MnNiSeS (space group Pmm2) | DFT (LDA) | calculated band gap Eg 0.00 eV
trigonal Co2Ga3 (space group P-3m1, trigonal) | vdW-DF-cx | calculated band gap Eg 0.00 eV
hexagonal Zr3CN2 (space group P-6m2, hexagonal) | LAK | calculated band gap Eg 0.00 eV
trigonal CaYLi2Sn2 (space group P-3m1, trigonal) | r²SCAN+D3(BJ) | calculated band gap Eg 0.00 eV
rhombohedral Sr2RhAl (space group R3m, rhombohedral) | DFT (LDA) | calculated band gap Eg 0.00 eV
tetragonal CrCu3 (space group I4/mmm, tetragonal) | DFT (LDA) | calculated band gap Eg 0.00 eV
tetragonal Sr2Ca2AsBiO (space group I4mm, tetragonal) | DFT (r2SCAN) | calculated band gap Eg 1.28 eV
triclinic AgAlClBr3 (space group P1, triclinic) | hybrid DFT (HSE06) | calculated band gap Eg 4.70 eV
rhombohedral AuVO3 (space group R-3, rhombohedral) | r²SCANh | calculated band gap Eg 1.35 eV
cubic Ti7Co (space group Im-3m, cubic) | HISS | calculated band gap Eg 0.00 eV
BiPTe2S4 (space group P1), at 8 GPa | DFT (LDA) | calculated band gap Eg 0.00 eV
rhombohedral Pb7S3Se3Te (space group R3m, rhombohedral), ε_biax = -2% in the (0001) plane | DFT (r2SCAN) | calculated band gap Eg 0.37 eV
triclinic Cu2Ga2SeTe3 (space group P1, triclinic) | hybrid DFT (HSE06) | calculated band gap Eg 1.28 eV
chalcopyrite AgGaTe2 | CAM-B3LYP | calculated band gap Eg 3.45 eV; vs observed: band gap = 1.32 eV
monoclinic Cr2AlInSe6 (space group Cm, monoclinic), ferromagnetic | rev-vdW-DF2 | calculated band gap Eg 0.40 eV
rhombohedral LiAgPb2Cl6 (space group R3, rhombohedral) | hybrid DFT (HSE06) | calculated band gap Eg 4.68 eV
hexagonal ZrAuGa (space group P63/mmc, hexagonal) | HISS+SOC | calculated band gap Eg 0.00 eV
hexagonal ordered Ta0.5Nb0.5C (space group P-6m2, hexagonal), under 5 GPa pressure | hybrid DFT (HSE06) | calculated band gap Eg 0.00 eV
cubic Zn3GeO (space group Pm-3m, cubic) | mTASK | calculated band gap Eg 0.00 eV
triclinic C27H22N2O (space group P-1, triclinic) | HSE06+D3(BJ) | calculated band gap Eg 2.61 eV
monoclinic KH3Cu2S2O10 (space group C2/m, monoclinic) | B3PW91 | calculated band gap Eg 3.72 eV
double perovskite Ba2YSbO6 (space group Fm-3m), +2.25% shear strain between [110] and [001] | mBJ | calculated band gap Eg 5.29 eV
tetragonal FeSbO4 (space group I41md, tetragonal) | hybrid DFT (HSE06) (remark: doubtful: a missing or small moment may come from starting with too little spin, or none) | calculated band gap Eg 1.97 eV
RbSc2TlSe4 (space group P-6m2) | HSE12s | calculated band gap Eg 1.92 eV
tetragonal Al2LaSi2 (space group P4/mmm, tetragonal) | DFT (r2SCAN) | calculated band gap Eg 0.00 eV
SnGeP4Te8 (space group C2/m) | rev-vdW-DF2 | calculated band gap Eg 0.00 eV
tetragonal CaC2 (space group I4/mmm, tetragonal), ε_biax = -3.6% in the (110) plane | PBE0 | calculated band gap Eg 2.87 eV
tetragonal YSc2SiC (space group P4/mmm, tetragonal) | hybrid DFT (HSE06) | calculated band gap Eg 0.00 eV
trigonal In2Ga3Al3As8 (space group P3m1, trigonal), P3m1 site ordering, fraction of unlike pairs = 30% | HSE12s | calculated band gap Eg 1.02 eV
tetragonal MnCdNi2 (space group I4/mmm, tetragonal), at the lattice parameters of MnCdAl2 | hybrid DFT (HSE06) | calculated band gap Eg 0.00 eV
tetragonal MoCuAl2 (space group P4/mmm, tetragonal), ε_biax = +1.2% in the (100) plane | DFT-PBEsol | calculated band gap Eg 0.00 eV
cubic LaAlF6 (space group Fm-3m, cubic), +2% uniaxial strain parallel to [110] | hybrid DFT (HSE06) | calculated band gap Eg 9.22 eV